DFT results

Calculations on rhombohedral ZnMgSe2 (R3m, #160) with DFT-PBEsol yield an elastic constant C13 of 35.94 GPa, an elastic constant C33 of 97.31 GPa, an elastic constant C44 of 15.92 GPa, a Poisson's ratio (Hill average) of 0.339, a longitudinal speed of sound in a polycrystal of 4.395 km/s and a transverse speed of sound in a polycrystal of 2.168 km/s.

Calculations on trigonal Li2NaF3 (P-3m1, #164) with SevenNet-l3i5 (machine-learned potential) yield a volume of 10 Å³/atom.

With PBE+U, we obtain for MnCoNiF6 (P42nm) a largest spin moment on one atom of 4.670 μB.

With rigid-ion Morse (force field), we obtain for BaTiO3 (Amm2) (-1.5% uniaxial strain along [010]) (remark: doubtful) an energy relative to the unstrained cell of 2.156 meV/atom and a uniaxial stress, positive in tension of -3.637 GPa.

With DFT-PBEsol, we obtain for Li2VNbO6 (R-3) (on the lattice of Li2TaNbO6) an electron effective mass of 0.52 m_e.

Calculations on rhombohedral Cd2SeTe (R3m, #160) with DFT-PBEsol (remark: doubtful) yield a volume of 31 Å³/atom.

With DFT-PBEsol, we obtain for orthorhombic Bi2AlGa (Pmc2_1, #26) (remark: doubtful) a density of states within about 0.2 eV of the Fermi level of 0.050 states/eV per atom.

Calculations on fluorite CdF2 (Fm-3m) with rSCAN yield an electron effective mass of 0.39 m_e. Measurements on it find an electron mass of 0.4 m_e.

With DFT-PBE, we obtain for orthorhombic MnHo3Se6 (Cmc2_1, #36) (remark: 4f levels left out) a computed gap between filled and empty bands at the mesh's k-points, which can be wider than the band gap (0 if under 0.1 eV) of 0.00 eV.

Calculations on orthorhombic Sn2GeSi5 (Pmm2, #25) with PET-OMAD-S (machine-learned potential) yield a formation energy of 0.1 eV/atom.

With DFT-PBE, we obtain for cubic SnGeO4 (F-43m, #216) a formation energy of -1.3 eV/atom.

With DFT-PBEsol, we obtain for a two-dimensional crystal of TiTe2 (titanium(IV) telluride) a work function of 4.9 eV.

With DFT-PBEsol, we obtain for orthorhombic ZnCdSnO3 (Imm2, #44) a volume of 16 Å³/atom.

Calculations on tetragonal CuNaSe (P4/nmm, #129) (biaxially strained by +1.6% in the (110) plane) with PET-MAD-S 1.6+D3(BJ) (machine-learned potential) yield an energy relative to the unstrained cell of 2.246 meV/atom and a mean in-plane stress, positive in tension of 1.205 GPa.

Calculations on hexagonal FeAs (iron monoarsenide) (P6_3/mmc, #194) with MACE-MPA-0 (machine-learned potential) (remark: not the ground state) yield a lowest optical phonon at the zone centre (negative if imaginary) of 92.30 cm⁻¹.

With DFT-PBE, we obtain for rhombohedral InAlN2 (R-3m, #166) (+1.5% axial strain in the [0001] direction) a volume of 11 Å³/atom.

Calculations on orthorhombic V2Lu3Si3 (Cmcm, #63) with DFT-PBE yield a lattice constant a of 3.930 Å, a lattice constant b of 11.45 Å and a lattice constant c of 13.38 Å.

With DFT-r2SCAN, we obtain for rhombohedral CdGeTi2O6 (R3, #146) (remark: without LO-TO splitting) a highest zone-center phonon of 699 cm-1.

Calculations on Cs2ClBr (P4/mmm) (+1.2% biaxial strain in the (001) plane) with PBE+D3(BJ) yield an energy relative to the unstrained cell of 1.059 meV/atom and a mean in-plane stress, positive in tension of 0.420 GPa.

Calculations on monoclinic Ni3PtGe2Si2 (Pm, #6) with DFT-PBEsol yield a density of states within about 0.2 eV of the Fermi level of 0.295 states/eV per atom.

Calculations on FeSi-type osmium monosilicide with DFT-PBE yield a volume of 14 Å³/atom. As measured, it has a volume of 13.22 Å³/atom (diffraction).

Calculations on SiC (P3m1) (+3% uniaxial strain along [0001]) with EDIP (force field) yield a volume of 11 Å³/atom. Experimentally, unstrained SiC (R3m) has a volume of 10.36 Å³/atom (diffraction).

With DFT-PBEsol, we obtain for monoclinic VZr2N3 (C2/m, #12) (+2% biaxial strain in (001), no Poisson relaxation) a mean distance to the nearest neighbour of 2.146 Å, a shortest distance from N to its first shell of neighbours of 2.119 Å and a longest distance from N to its first shell of neighbours of 2.352 Å.

Calculations on beta-AlGaO3 with vdW-DF-cx (remark: doubtful: it includes the strain energy of another functional's geometry) yield a formation energy of -2.6 eV/atom.